First-principles data

rhombohedral AlAsGaSb (R3m), (0001)-plane biaxial strain: -1% by LAK → cell volume per atom 26.9 Å3/atom
cubic Fr2H6Pd (Fm-3m), at p = 4 GPa by r²SCAN+SOC → cell volume per atom 17.5 Å3/atom
BaSrPdAl (R3m) by PET-OMat-S (machine-learned potential) → cell volume per atom 37.2 Å3/atom
tetragonal AgMgTi4Zr6 (I4/mmm) by GGA-PBEsol → cell volume per atom 19.8 Å3/atom
monoclinic F6SrZn2 (C2/m) by GGA-PBEsol → cell volume per atom 14.6 Å3/atom
rhombohedral GaPSc2 (R-3m) by r²SCAN → cell volume per atom 20.1 Å3/atom
ScZrRh2 (Fm-3m) by r²SCAN → cell volume per atom 17.2 Å3/atom
hexagonal-diamond germanium (P6_3/mmc), (11-20)-plane biaxial strain: -1.2% by GFN1-xTB (tight binding) → cell volume per atom 24.0 Å3/atom; vs measured: unstrained Ge (Fd-3m): volume = 22.63 Å³/atom (diffraction)
D0c AlPt3 by HISS → cell volume per atom 14.5 Å3/atom
cristobalite-type NOP (I2_12_12_1) by PBEsol+D3(BJ) → cell volume per atom 12.1 Å3/atom
In4NAs2Sb (I-42m), at 0.5 GPa by SevenNet-0 (machine-learned potential) → cell volume per atom 27.3 Å3/atom
orthorhombic Cd2Mg2O5Zn (Imm2) by HISS → cell volume per atom 13.3 Å3/atom
trigonal AsGaInSb (P3m1), (11-20)-plane biaxial strain: +1.5% by rVV10 → cell volume per atom 31.1 Å3/atom
orthorhombic BeHg2Te3 (Cmc2_1) by r²SCAN → cell volume per atom 30.4 Å3/atom
Bi2Sn3Sb6 (R3m) by SevenNet-l3i5 (machine-learned potential) → cell volume per atom 31.9 Å3/atom
tetragonal indium(II) oxide (I4/mmm) by PET-OMat-S+D3(BJ) (machine-learned potential) → cell volume per atom 18.6 Å3/atom
cubic InIrLiNb (F-43m) by GGA-PBEsol → cell volume per atom 15.5 Å3/atom
rhombohedral In3Sc3Se8Ti (R-3m) by PET-OMAD-S+D3(BJ) (machine-learned potential) → cell volume per atom 23.2 Å3/atom
hexagonal elemental nitrogen (P6_3/mmc) by PBEsol+D3 (remark: doubtful: it relaxed to a cell whose proportions differ from the given one's by over 8%) → cell volume per atom 21.2 Å3/atom
cubic Cu4GaZr (F-43m) by PET-OMat-S (machine-learned potential) → cell volume per atom 14.1 Å3/atom
tetragonal Au2BBaP (I4mm) by HISS → cell volume per atom 22.9 Å3/atom
cubic Ni4O8SiSn (F-43m) by r²SCAN+rVV10 → cell volume per atom 10.1 Å3/atom
cadmium(II) telluride by bond-order (force field) → cell volume per atom 34.1 Å3/atom; vs measured: volume = 34.01 Å³/atom (diffraction)
AgNCO (Cmcm) by SCAN+rVV10 (remark: doubtful: it relaxed to a cell whose proportions differ from the given one's by over 8%) → cell volume per atom 14.2 Å3/atom
ZrAlSe (P4/nmm) by HISS → cell volume per atom 19.5 Å3/atom
TiAuIn2 (P4/mmm) by r²SCAN → cell volume per atom 19.1 Å3/atom
Ba2CuO3 (Immm), +0.5% uniaxial strain along [001] by r²SCAN → cell volume per atom 17.1 Å3/atom
stannite-type copper zinc tin selenide by GGA-PBEsol → cell volume per atom 22.6 Å3/atom; vs measured: volume = 22.93 Å³/atom (diffraction)
CaCd2ZnO4 (Imma) by r²SCAN+rVV10 → cell volume per atom 12.2 Å3/atom
monoclinic Pb6S5 (C2/m), (001)-plane biaxial strain: -1% by GGA-PBEsol → cell volume per atom 26.5 Å3/atom
rhombohedral SbScSnTe4 (R3m) by rev-vdW-DF2 → cell volume per atom 31.4 Å3/atom
trigonal At3CsRb2 (P-3m1), (0001)-plane biaxial strain: -0.5% by rSCAN → cell volume per atom 57.3 Å3/atom